At the r2SCAN+rVV10 level, Cs₃Co₂Al₄F₂₁ (space group Cmcm) shows a formation energy of -3.3 eV/atom. At the r2SCAN level, CsRu(PO4)2 (space group C2/m) shows a maximum local magnetic moment of 1.47 Bohr magnetons, a magnetic polarization J of 0.00 T and a magnetic energy difference ΔE = E_other − E_FM (lowest-energy other order) of -65.7 meV per magnetic atom. According to HSE06, BaAuBO₃ (space group P2₁/m) has a computed E_g^dir of 2.10 eV. At the r2SCAN+rVV10 level, NaLaS₂ (space group P6₃mc) shows a mass per unit volume of 3.67 g/cm3, an energy above the lowest-energy combination of other phases of 44 meV atom⁻¹ and a cohesive energy per atom of 4.97 eV/atom. At the r2SCAN level, CsInCl3 (space group Fm-3m) shows an electronic dielectric permittivity ε_el (r2SCAN meta-GGA) of 3.88. According to r2SCAN+U+rVV10, WI₃ (space group P6₃/mcm) has a mean atomic volume of 37 A^3/atom. According to r2SCAN, CsAuSb (space group Cmce) has a mean atomic volume of 39 A^3/atom. At the HSE06 level, ordered CsSn₀.₅Ge₀.₅I₃ (space group I4/m) shows a computed E_g^dir of 0.72 eV. In experiments on CsSn0.5Ge0.5I3 (alloy, R3m), the band gap is 1.5 eV (film, optical absorption). According to r2SCAN, NaWSbO6 (space group P1) has a net magnetic moment μ of 0.0 μB per atom. At the PBE+U level, Mg3Ni4O8 (space group R-3m) shows a net magnetic moment μ of 0.0 μB per atom. At the HSE06 level, CsTl4Br3Cl2 (space group R-3m) shows a computed energy band gap of 3.2 eV. At the r2SCANh level, CuCo₂FeS₄ (space group C2) shows a maximum local magnetic moment of 3.59 Bohr magnetons and a magnetic polarization J of 0.00 T. At the r2SCAN level, CaEuBe₂O₄ (space group I4̄) shows a formation energy of -2.8 eV/atom. At the r2SCAN+rVV10 level, HgBrF (space group P4/nmm) shows a mass per unit volume of 8.53 g/cm3, an energy above the lowest-energy combination of other phases of 49 meV atom⁻¹ and a cohesive energy per atom of 2.09 eV/atom. At the r2SCANh level, NiTa₃S₆ (space group P6₃22) shows a computed energy band gap of 0.0 eV. Experimentally, it has a band gap of 0 eV (metallic, no gap). At the r2SCAN+U+rVV10 level, BiMnF₆ (space group P4₂/m) shows a computed energy band gap of 1.6 eV. At the r2SCANh level, KYMgCl₆ (space group P312) shows a formation energy of -2.4 eV/atom. According to r2SCAN, SrRhZn₂ (space group R3̄m) has a net magnetic moment μ of 0.0 μB per atom. At the r2SCAN+rVV10 level, K₂Na₂WO₅ (space group C2/m) shows a formation energy of -2.2 eV/atom. According to r2SCAN+rVV10, ordered Sn₀.₂₅Ge₀.₂₅Si₀.₅S₂ (space group P4̄) has a net magnetic moment μ of 0.0 μB per atom. At the r2SCAN+U level, MnO (space group Cmc2₁) shows a mass per unit volume of 4.46 g/cm3. Measurements on MnO (Fm-3m) find a density of 5.43 g/cm³ (293 K). At the PBE level, C15 CeNi₂ shows a mass per unit volume of 9.18 g/cm3, an energy above the lowest-energy combination of other phases of -6 meV atom⁻¹, a cohesive energy per atom of 5.00 eV/atom and a density of states at the Fermi level of 1.69 per eV per atom. According to PBE, HgTa2O6 (space group Cmc21) has a mean atomic volume of 13 A^3/atom. At the r2SCAN+U level, Rb2Fe2O5 (space group I213) shows a formation energy of -1.4 eV/atom.